PBEsol gives YRhGe3 (I4mm) an elastic tensor component C33 of 172.5 GPa, an elastic tensor component C44 of 35.39 GPa, an isotropic Poisson ratio (VRH) of 0.343, a polycrystalline P-wave velocity of 4.736 km/s, an aggregate shear-wave velocity VS of 2.318 km/s and a Debye temperature ΘD from the average sound velocity of 292.8 K.

r2SCAN predicts that CaMg5P4 (P-3m1) ((0001) biaxial strain, ε = +1.6%) has a frequency of the lowest Γ-point optical mode (negative values denote imaginary frequencies) of 86.72 cm⁻¹, an average high-frequency dielectric constant of 7.461, a directionally averaged long-wavelength refractive index of 2.731 and a signed birefringence (nε − nω) of 0.065.

LDA predicts that K2ZnPbO4 (P2/m) has a calculated lowest direct band-gap energy E_dir of 1.237 eV.

PBEsol gives ordered HgAs0.25P1.75 (P1) an aggregate shear-wave velocity VS of 2.154 km/s and a Debye temperature ΘD from the average sound velocity of 251.5 K.

HSE06 predicts that As2OSeS (P1) has a frequency of the lowest Γ-point optical mode (negative values denote imaginary frequencies) of 38.75 cm⁻¹.

As measured, SrMoO4 (I41/a) has a refractive index of 1.91 (at 589 nm). r2SCAN+D3(BJ)-ATM gives scheelite-type SrMoO4 (I41/a) a frequency of the lowest Γ-point optical mode (negative values denote imaginary frequencies) of 96.36 cm⁻¹, an average high-frequency dielectric constant of 3.483, a directionally averaged long-wavelength refractive index of 1.866 and a signed birefringence (nε − nω) of 0.003.

PBEsol+DMFT predicts that Ir2CoNi (C2/m) has a calculated band gap of 0.0 eV.

In experiments on unstrained PtNi3 (Cu3Au type (L1_2), ordered, Pm-3m), the saturation moment per atom is 0.38 μB (annealed, ordered; extrapolated to 0 K). PBEsol gives Cu3Au-type PtNi3 ((001) biaxial strain, ε = +0.5%) a net magnetization of 0.6 Bohr magnetons per atom.

PBEsol+DMFT predicts that CuCrSe2 (R3m) has a largest long-lived d-shell local moment in the paramagnetic state of 3.299 μB and an instantaneous d-shell moment (maximum over sites) of 3.517 μB.

Experiment gives RuBr3 (BiI3-type honeycomb, R-3) an ordered moment of 0.74 μB (for Ru, 3 K, neutron powder diffraction). r2SCAN+SOC gives RuBr3 (C2/m) a largest atomic spin magnetic moment of 0.790 μB and a max. abs. orbital moment on a single atom of 0.176 μB.

HSE06 gives TiZr3Nb2N6 (P-6m2) an average volume per atom of 11 Å3/atom.

r2SCAN predicts that FrCs3I4 (Cmmm) (cell parameters taken from FrCs3Br4) (remark: without LO-TO splitting) has a top zone-centre optical mode of 98 cm⁻¹.

r2SCAN gives La4C3 (I-43d) an average volume per atom of 22 Å3/atom.

r2SCAN gives CsAuTe2Se (C2/c) a density ρ of 5.825 g/cm³, a mean nearest-neighbor separation of 2.820 Å, a length of lattice vector a of 6.955 Å, a b of 13.63 Å, a length of lattice vector c of 8.283 Å and a lattice angle β of the conventional cell of 105.3 °.

r2SCANh predicts that Cs2K2Mg4Bi3Sb (I4mm) has an average volume per atom of 36 Å3/atom.

r2SCAN+SOC gives Ag3SeF2 (Immm) an average volume per atom of 17 Å3/atom.